When Ti₂VTeSe₄ (#194) is calculated with r²SCAN+rVV10, the maximum atomic magnetic moment μ_max is 1.33 μB, the saturation magnetization is 0.00 T, the magnitude of the spin polarisation P at the Fermi energy is 0.00 % and the lowest energy among non-FM spin configurations, referenced to FM is -7 meV per magnetic atom. We ran r2SCAN meta-GGA on Co₂Pd₃ intermetallic (#166) and found that its magnetic moment is 0.96 μB per atom. When the cesium tin selenide Cs₂Sn₂Se₃ (#198) is calculated with r2SCAN meta-GGA, the ΔHf is -0.90 eV/atom. We ran HSE06 hybrid DFT on CsFeSiO₄ (#26) and found that its computed VBM–CBM gap is 4.58 eV. We ran optB86b-vdW on SrBi2O4 (C2) and found that its theoretical density is 7.27 g/cm3. Measurements on SrBi2O4 (C2/m) find a density of 7.392 g/cm³ (from XRD lattice parameters). When Y₂ZnGeO₆ (#88) is calculated with r2SCAN meta-GGA, the theoretical density is 5.48 g/cm3, the signed distance to the hull of all other phases (positive above) is 35 meV/atom and the cohesive energy of the solid is 5.90 eV/atom. We ran r2SCAN meta-GGA on the copper zirconium oxide Cu₂Zr₂O₅ (#14) and found that its ΔHf is -2.60 eV/atom. We ran r²SCAN+rVV10 on Cu₃SF (#1) and found that its maximum atomic magnetic moment μ_max is 0.74 μB, its saturation magnetization is 0.00 T, its magnitude of the spin polarisation P at the Fermi energy is 0.00 % and its lowest energy among non-FM spin configurations, referenced to FM is -11 meV per magnetic atom. When Ga6Se (P21/c) is calculated with r2SCAN meta-GGA, the theoretical density is 5.55 g/cm3, the signed distance to the hull of all other phases (positive above) is 65 meV/atom, the cohesive energy of the solid is 2.93 eV/atom and the density of states at the Fermi level is 0.18 per eV per atom. We ran r²SCAN+U on the zinc iron indium oxide ZnFeInO₄ (#8) (remark: the magnetic order is undecided) and found that its magnetic moment is 0.24 μB per atom. When MgGeAs2 (I-42d) is calculated with the learned potential PET-MAD, at its own relaxed structure and not DFT's, the mean atomic volume of the MLFF-optimized structure is 24.80 Å^3/atom, the formation energy ΔEf with structures relaxed and evaluated by a machine-learned interatomic potential is -0.344 eV/atom and the energy relative to competing phases from a machine-learning potential at its own optimized geometries is 16 meV/atom. We ran r²SCAN+rVV10 on Sb₃Te₅ (#11) and found that its mean atomic volume is 33.5 Å^3/atom. We ran r²SCAN+U on the titanium oxide Ti₃O₄ (#47) and found that its magnetic moment is 0.00 μB per atom. When ZrAu intermetallic (#129) (ISPIN = 1) is calculated with r2SCAN meta-GGA, the mean atomic volume is 19.9 Å^3/atom. We ran r²SCAN+rVV10 on AlNO₄ (#8) and found that its ΔHf is -1.46 eV/atom. We ran r2SCAN meta-GGA on double perovskite Cs₂KAgF₆ and found that its mean atomic volume is 19.5 Å^3/atom. As measured, it has a volume of 19.31 Å³/atom (diffraction). We ran r2SCAN meta-GGA on the lanthanum copper indium oxide LaCu₂InO₅ (#62) and found that its ΔHf is -1.84 eV/atom. We ran r2SCAN meta-GGA on the (010) surface of cobalt silicide CoSi (#14) (ISPIN = 1) and found that its work function is 4.72 eV. In experiments on CoSi (P213), the work function is 4.87 eV (polycrystal). When the copper molybdenum oxide CuMoO₄ (#15) is calculated with r²SCAN+U, the elastic shear modulus is 11 GPa and the modulus of elasticity is 24 GPa. We ran PBEsol+DMFT at 600 K, paramagnetic on the copper vanadium oxide Cu₂V₆O₁₅ (#12) (double counting: following, bands: pbesol, kelvin: 600) and found that its paramagnetic DMFT band gap is 0.0 eV, its DMFT mass enhancement is 1.84, its linear specific-heat coefficient γ (DMFT, per f.u.) is 34.2 mJ/(mol K²), its max. long-lived local moment mz (DMFT, PM phase) is 0.57 μB and its largest single-axis instantaneous local moment from dynamical mean-field theory is 1.59 μB. When CsTe₃I (#5) is calculated with r2SCAN meta-GGA, the ΔHf is -0.70 eV/atom. When CsRbKAuPb₃Sn (100) (#11) (same orientation, cut at a different position) is calculated with r²SCAN+rVV10, the γ_surf is 0.30 J m⁻². When the tantalum vanadium boride Ta₄V₅B₈ (#87) is calculated with r2SCAN meta-GGA, the mean atomic volume is 10.4 Å^3/atom. We ran r2SCAN meta-GGA on the barium titanium phosphide BaTiP₂ (#15) and found that its magnetic moment is 0.00 μB per atom.